## Pb₅GeSn₄ [R3m, no. 160]
PET-MAD-S 1.6 (machine-learned potential) results
VRH shear modulus G: 15.00 GPa
Hill-averaged Young's modulus: 39.72 GPa
second-order elastic constant C11: 60.77 GPa
second-order elastic constant C12: 28.10 GPa
second-order elastic constant C13: 24.41 GPa
second-order elastic constant C33: 64.13 GPa

## AlScAgLiSe₄ [Ama2, no. 40]
DFT (r2SCAN) results
E − E(I-4 ordering): 75.04 meV atom⁻¹

## Ni₃Na₂O₄ [Immm, no. 71]
DFT (r2SCAN) results
computed minimum direct band gap: 0.351 eV

## Zr2Co2Ni [Immm], -0.8% biaxial strain in the (001) plane
MACE-MPA-0 (machine-learned potential) results
E_strain: 1.596 meV atom⁻¹
average of the two in-plane principal stresses (tension taken as positive): -2.123 GPa

## MnAl [P4/mmm], +3% uniaxial strain along [110]
PBEsol+SOC results
net magnetic moment μ: 1.12 μB/atom

## Fe₃N₂ [R-3c, no. 167]
hybrid DFT (HSE06) results
formation enthalpy: 1.02 eV/atom

## Y₂S₃ [Fddd, no. 70], (001)-plane biaxial strain: +2%, cell clamped out of plane
DFT (r2SCAN) results
directional harmonic mean hole mass ⟨1/m_h*⟩⁻¹: 0.646 m_0
E_strain: 7.356 meV atom⁻¹
average of the two in-plane principal stresses (tension taken as positive): 2.257 GPa

## Ag₂CoSc₃ [Cmmm, no. 65]
PET-OMat-S (machine-learned potential) results
remark: without LO-TO splitting
highest phonon wavenumber at q = 0 (without LO–TO splitting): 239 cm-1

## Ti₁₂CO₃N₂ [Cmm2, no. 35], pressure: 7.5 GPa
MACE-MPA-0 (machine-learned potential) results
volume: 12.0 Å³ per atom

## Cu₃Pt₂Co₂ [C2/m, no. 12]
vdW-DF results
N(E) within ~0.2 eV of E_F: 1.051 states/eV per atom
spin polarization around the Fermi energy: -66.15 %
maximum spin magnetic moment on a single atom: 1.691 Bohr magnetons

## Pt₃V₂ [Immm, no. 71], pressure: 6 GPa
MEAM (force field) results
volume: 13.9 Å³ per atom

## RhFeMnGe [F-43m, no. 216]
DFT (r2SCAN) results
remark: without LO-TO splitting
highest phonon wavenumber at q = 0 (without LO–TO splitting): 259 cm-1

## CaMnF6 [Fm-3m]
DFT (PBEsol) results
volume: 16.5 Å³ per atom

## Al₃NiNb₂ [P6₃/mmc, no. 194], biaxial ε_∥ = +2.4%, (10-10) plane
DFT (PBEsol) results
N(E) within ~0.4 eV of E_F: 0.528 states/eV per atom
E_strain: 17.86 meV atom⁻¹
average of the two in-plane principal stresses (tension taken as positive): 8.007 GPa

## SiSe2 [Ibam], at 6 GPa
PBEsol+D3(BJ) results
onset energy of strong light absorption (abs. coeff. 10/μm): 2.727 eV
reflectivity at 589 nm: 28.42 %
n(589 nm): 3.283
extinction coefficient κ (λ = 589 nm): 0.036
n(193 nm): 2.163
extinction coefficient κ (λ = 193 nm): 2.631

## C₁₈H₁₂ClN₃O₃ [P-1, no. 2]
rVV10 results
remark: doubtful: the cell isn't fully relaxed
volume: 9.9 Å³ per atom
experimental value: volume 10.51 Å³/atom (293 K, diffraction)

## AgSc₃CdMg [I4/mmm, no. 139], biaxial ε_∥ = +1%, (110) plane
DFT (r2SCAN) results
unit cell dimension a: 4.913 angstrom
c-axis length: 21.59 angstrom
calculated density: 4.836 g/cm³
avg. NN distance r_NN: 3.015 angstrom
shortest Sc–neighbor distance in the first coordination shell: 2.970 angstrom
longest Sc bond length in the first coordination shell: 3.728 angstrom

## Zn7CuO8 [P4/mmm], +2% biaxial strain in the (110) plane
hybrid DFT (HSE06) results
maximum spin magnetic moment on a single atom: 0.789 Bohr magnetons

## GaInN₂ [P-3m1, no. 164], in the unit cell of InAlN₂
DFT (PBEsol) results
directional harmonic mean hole mass ⟨1/m_h*⟩⁻¹: 0.603 m_0

## CuHgBeSe₃ [Imm2, no. 44]
PBEsol+DMFT results
largest persistent d-electron local moment in the paramagnet: 0.020 Bohr magnetons
highest instantaneous on-site magnetic moment of the d electrons: 0.411 Bohr magnetons
quasi-particle mass in units of the bare band mass: 1.009

## ZnP₂ [Pna2₁, no. 33], pressure: 20 GPa
DFT (PBEsol) results
directional harmonic mean hole mass ⟨1/m_h*⟩⁻¹: 0.338 m_0
experimental value: ZnP2 (P21/c) at ambient pressure: hole mass 4.27 m_e (along a, exciton reflectivity and transmission spectra)

## ZnMgPb₂Te₄ [Pmmm, no. 47]
WC results
N(E) within ~0.2 eV of E_F: 0.244 states/eV per atom

## Mn₃Nb₂Ta [I4/mmm, no. 139], I4/mmm site ordering, fraction of unlike pairs = 67%
MS-PBEl results
remark: doubtful: it includes the strain energy of another functional's geometry
E − E(P4/mmm ordering): 0.097 meV atom⁻¹

## Zr₂Ca₂N₅ [P4/mmm, no. 123], in the unit cell of Ba₂Zr₂N₅
DFT (r2SCAN) results
avg. NN distance r_NN: 2.308 angstrom
average first-shell bond length around the Ca site: 3.234 angstrom

## Al₂TaTi₃C₂ [P3m1, no. 156], (10-10)-plane biaxial strain: +1.5%, cell clamped out of plane
DFT (r2SCAN) results
N(E) within ~0.2 eV of E_F: 0.352 states/eV per atom
E_strain: 7.413 meV atom⁻¹
average of the two in-plane principal stresses (tension taken as positive): 5.606 GPa

## Bi₄SiS₄ [Cc, no. 9]
DFT (PBEsol) results
formation enthalpy: -0.23 eV/atom

## Ga₂SeS [R3m, no. 160], R3m site ordering, fraction of unlike pairs = 33%
RPA@r2SCAN results
E − E(P2/m ordering): 2.881 meV atom⁻¹

## Cr₂VScO₆ [R3, no. 146]
LAK results
remark: not the ground state
computed E_g: 1.16 eV

## Pb₂Cr [P6₂22, no. 180]
hybrid DFT (HSE06) results
net magnetic moment μ: 1.55 μB/atom

## BaRh3Ge2 [P6/mmm]
PET-OMAD-S (machine-learned potential) results
second-order elastic constant C44: 74.69 GPa
isotropic Poisson ratio (VRH): 0.285
aggregate compressional wave velocity V_P: 4.921 km/s
aggregate shear-wave velocity V_S: 2.699 km/s
θ_D from the mean sound velocity: 342.6 K

## AuNiAg₂ [P4/mmm, no. 123], pressure: 3 GPa
HISS+SOC results
remark: doubtful: the average over energy may be far from the value at the Fermi level itself, and can even change the other way
N(E) within ~0.2 eV of E_F: 0.293 states/eV per atom

## Ni₄Ti₃ [R-3, no. 148], pressure: 9 GPa
DFT (PBEsol) results
computed E_g: 0.00 eV